According to HSE, KGaH2 (Cmcm) has a calculated band gap of 1.73 eV. According to PBEsol+SOC, Y2SbO2 (I4/mmm, no. 139) has a N(E) within ~0.2 eV of E_F of 0.134 states/eV per atom. According to HSE, K3Cu3P2 (R-3m) (at 1 GPa) (remark: without LO-TO splitting) has an ω_max(Γ) of 371 1/cm. According to r²SCAN, the cadmium mercury telluride Cd2HgTe3 (P-4m2, no. 115) (remark: without LO-TO splitting) has an ω_max(Γ) of 155 1/cm. According to r²SCAN+D3(BJ), the magnesium indium selenide Mg2In2Se5 (P-3m1, no. 164) has an electron band mass of 0.15 m0. At the GGA-PBEsol level, AcAgOSe (P4/nmm) (+0.5% biaxial strain in the (110) plane) shows a calculated band gap of 0.95 eV. At the GGA-PBEsol level, intermetallic AlZnSn (P6_3mc, no. 186) shows a lowest zone-center optical phonon frequency (negative if imaginary) of 34.16 1/cm, a phonon-limited in-plane resistivity ρ_ab at 300 K of 18.27 uOhm cm, an e-ph resistivity at 300 K (I ∥ c) of 20.75 uOhm cm, a λ_ep of 0.808 and an electron mean free path at 300 K of 6.298 nm. According to r²SCAN, In (indium) (P6_3/mmc, no. 194) (started as P63/mmc) has a calculated band gap of 0.00 eV. In experiments on In (I4/mmm), the band gap is 0 eV (a metal, no gap). According to HSEsol, ordered HgSe0.75S0.25 (Amm2, no. 38) (at 4 GPa) has a calculated band gap of 0.20 eV. According to HSE06+D3(BJ), Zr3S2Se4 (P-3m1, no. 164) has a calculated E_g (direct) of 1.353 eV. At the GGA-PBEsol level, hexagonal WC (P-6m2) (+0.8% uniaxial strain along [0001]) (remark: without LO-TO splitting) shows an ω_max(Γ) of 614 1/cm. At the HSE level, Ta2NbWRu2 (Cmmm) (-3% uniaxial strain along [001]) shows a N(E) within ~0.2 eV of E_F of 0.409 states/eV per atom, a strain energy per atom of 18.71 meV per atom and an axial stress under uniaxial loading (tensile positive) of -12.55 GPa. According to OFR2, ZrGe (Cmcm) has a ΔE_f of -0.84 eV atom⁻¹. At the HSE level, BaB2HfO6 (R-3, no. 148) shows a lowest zone-center optical phonon frequency (negative if imaginary) of 81.40 1/cm. At the r²SCAN level, AgGaS2 (silver gallium sulfide) (R-3m, no. 166) (remark: without LO-TO splitting) shows an ω_max(Γ) of 402 1/cm. Measurements on AgGaS2 (I-42d) find a highest zone-centre phonon of 368 cm⁻¹ (a transverse E mode). According to r²SCAN, ilmenite-type NaNbO3 (R-3) (+2% biaxial strain in the (0001) plane, other dimensions held) has a strain energy per atom of 9.814 meV per atom and an average in-plane stress (tensile positive) of 5.885 GPa.